Compound	Space group	Case	lab value	Theory	Volume per atom [Å³/atom]
tetragonal Mn2PdAuSb2	P-4m2	-	-	DFT (r2SCAN)	20.9
monoclinic La4Co2ZnCd2	Pm	-	-	MACE-MPA-0 (machine-learned potential)	25.3
trigonal CoPdAu2In	P3m1	-2% strain applied along the [0001] axis	-	DFT-PBEsol	17.4
tetragonal TiTaNiCu2	P4/nmm	-2.4% isotropic strain within the (110) plane	-	BLYP	14.0
V2Cr3	I4/mmm	-3% biaxial strain in the (001) plane	-	DFT-PBEsol	11.3
cubic C4H12Br4FeAs	F-43m	pressurized to 3 GPa	-	r²SCAN+rVV10	12.5
trigonal Sb3Ga3N5As	P3m1	+1% isotropic strain within the (0001) plane	-	r²SCAN+D3(BJ)	17.7
ScTa2Ga4	I4/mmm	-	-	DFT-PBEsol	16.8
tetragonal ErPS4	I4_1/amd	-	ErPS4 (I41/acd): volume = 22.22 Å³/atom (diffraction)	DFT-PBEsol	22.7
tetragonal Sn2CdBi2	I4/mmm	-	-	PBEsol+SOC	29.7
monoclinic W2MoCo2Ni7	C2/m	-	-	EAM (force field)	12.0
monoclinic C	C2/m	-1% strain applied along the [100] axis	unstrained C (Fd-3m): volume = 5.67 Å³/atom (293 K, diffraction)	vdW-DF2	6.3